Q: What does PBEsol give for tetragonal Ba2ZrTiN4 (space group P4mm, No. 99) (remark: doubtful)?
A: The static permittivity is 34.0.

Q: What does r2SCAN give for Ti3Cd2 (space group R-3m)?
A: The density is 6.594 g/cm³, the mean distance to the nearest neighbour is 2.858 Å, the lattice constant a is 4.692 Å, the lattice constant c is 14.60 Å and the mean distance from the Cd site to its 14 nearest neighbours is 3.083 Å.

Task: estimate the PET-MAD-S 1.6 (machine-learned potential) result for HfV3C4 (space group Pm-3m).
Answer: transverse speed of sound in a polycrystal 4.382 km/s and elastic Debye temperature 673.0 K

Q: What does LDA give for rock salt tantalum carbide?
A: The density of states within about 0.2 eV of the Fermi level is 0.308 states/eV per atom, the mean Fermi velocity is 9.577 10⁵ m/s, the Drude plasma energy (mean over directions) is 8.335 eV and the resistivity times mean free path, ρλ (mean over directions) is 6.871 10⁻¹⁶ Ω m².
Experimentally, it has a plasma energy of 7.9 eV (fit to optical phase data).

Q: What does PBEsol give for tetragonal GaAl4P5 (space group I-4m2, No. 119)?
A: The transverse speed of sound in a polycrystal is 4.168 km/s and the elastic Debye temperature is 505.3 K.

Task: estimate the PBEsol result for tetragonal Cd4GeS5 (space group I4/mmm, No. 139) (constrained to the Cd4SnS5 lattice).
Answer: density of states within about 0.2 eV of the Fermi level 0.070 states/eV per atom

Task: estimate the PET-OMat-S (machine-learned potential) result for tetragonal BaCrNiAs2 (space group I-4m2, No. 119) ((100)-plane biaxial strain: +1.2%).
Answer: lowest optical phonon at the zone centre (negative if imaginary) 78.78 cm⁻¹

Q: What does SevenNet-0 (machine-learned potential) give for cubic Rb2NaAlH6 (space group Fm-3m, No. 225)?
A: The energy of formation is -0.28 eV/atom.

Q: What does PBEsol give for monoclinic RbKCaSnO4 (space group P2/m, No. 10) (remark: doubtful)?
A: The hole mass (harmonic mean over directions) is 1.295 m_e.

Q: What does PBEsol give for rhombohedral CuHfO3 (space group R3c, No. 161)?
A: The density of states within about 0.4 eV of the Fermi level is 0.468 states/eV per atom, the spin polarisation near the Fermi level is -46.87 %, the highest zone-centre vibration of the computed cell is 720.4 cm⁻¹ and the largest spin moment on one atom is 0.599 μB.

Task: estimate the PBEsol result for trigonal Na3ClBr2 (space group P-3m1, No. 164) (pressurized to 0.5 GPa) (remark: without LO-TO splitting).
Answer: top optical phonon 218 cm-1

Task: estimate the HSE06 result for monoclinic Sc2CuAgSn2S6 (space group Cm, No. 8).
Answer: theoretical smallest direct gap 2.094 eV

Q: What does TASK give for rhombohedral VFe4AlSi2 (space group R-3m, No. 166)?
A: The theoretical smallest direct gap is 0.701 eV.

Q: What does r2SCAN give for In3GaS6 (space group R3)?
A: The energy of formation is -0.73 eV/atom.

Q: What does HSE06 give for CoGe2 (space group Cmce)?
A: The theoretical band gap is 0.00 eV.
In experiments on CoGe2 (phase not stated), the band gap is 0 eV (metallic, no gap).

Q: What does vdW-DF3-opt1 give for BaO (space group P63/mmc)?
A: The energy relative to the P63mc structure is -53.30 meV/atom.

Task: estimate the HISS result for monoclinic copper diselenite (space group C2/c, No. 15) (remark: not the ground state).
Answer: theoretical band gap 3.99 eV

Q: What does MACE-MPA-0 (machine-learned potential) give for cubic PdPtIn2 (space group Fm-3m, No. 225)?
A: The bulk modulus is 120 GPa.

Task: estimate the DD-r2SCANH result for monoclinic Cs2CaCd2Se4 (space group C2/m, No. 12) ((010)-plane biaxial strain: -2%).
Answer: theoretical smallest direct gap 3.127 eV

Task: estimate the G0W0+BSE result for MgAl2GeN4 (space group I-42m).
Answer: refractive index at 589 nm with excitons 2.158

Task: estimate the PBEsol result for monoclinic Nb2V4N3 (space group C2, No. 5).
Answer: density of states within about 0.2 eV of the Fermi level 0.538 states/eV per atom

Q: What does LDA give for chalcopyrite copper gallium diselenide?
A: The energy of formation is -0.39 eV/atom.
Experimentally, it has a formation enthalpy of -316.6 kJ/mol.

Q: What does revPBE0 give for rhombohedral MgLu2GeO6 (space group R3, No. 146)?
A: The theoretical band gap is 6.81 eV.

Task: estimate the revTPSS result for tetragonal V4Pd (space group I4/mmm, No. 139).
Answer: theoretical band gap 0.00 eV